DFT (r2SCAN) predicts that TaLiSe2 in P-6m2 has a V/N of 20 Å³ per atom.
DFT (r2SCAN) gives Sn3CdAu in R3m a heat of formation of 0.0 eV per atom.
DFT (r2SCAN) predicts that Li2BaF4 in I422 has a heat of formation of -3.5 eV per atom.
DFT (r2SCAN) predicts that Zn2Rh in Fddd has a heat of formation of -0.4 eV per atom.
DFT (r2SCAN) gives In8PtZr2 in P4/mmm a magnetic moment of 0.0 Bohr magnetons per atom.
r2SCAN+rVV10 predicts that CdTe in Pm-3n has a V/N of 43 Å³ per atom. Measurements on CdTe (F-43m) find a volume of 34.01 Å³/atom (diffraction).
an optimally tuned hybrid with spin-orbit coupling gives AlLiPoTe in I2_12_12_1 a theoretical bandgap of 2.7 eV.
r2SCAN+U+V predicts that FeCr3S6 in P-1 (element: Fe) has a mean U_LR (r2SCAN) of 5.31 eV and a r2SCAN linear-response inter-site V averaged over the ligands of 0.60 eV.
DFT (PBE) gives NaMgMn2Te4 in I-4 a crystallographic density D_x of 4.06 g cm⁻³, an E_compound − E_competing phases of 120 meV/atom, an E_coh of 2.89 eV per atom and a DOS(E_F) of 0.56 per eV per atom.
r2SCAN with independent particles and G0W0's gap, at long wavelengths gives BaSrAsI in R3m (gap: G0W0, wavelength: 450, thickness: 500) a long-wavelength refractive index (IPA) of 2.25 and an independent-particle birefringence Δn in the long-wavelength limit of 0.013.
DFT (r2SCAN) gives Pt3Ba2H12 in I4/mmm a crystallographic density D_x of 7.03 g cm⁻³, an E_compound − E_competing phases of 217 meV/atom, an E_coh of 3.19 eV per atom and a DOS(E_F) of 0.10 per eV per atom.
DFT (r2SCAN) predicts that OsO2 in C2/m has a V/N of 11 Å³ per atom. In experiments on OsO2 (P42/mnm), the volume is 10.75 Å³/atom (diffraction).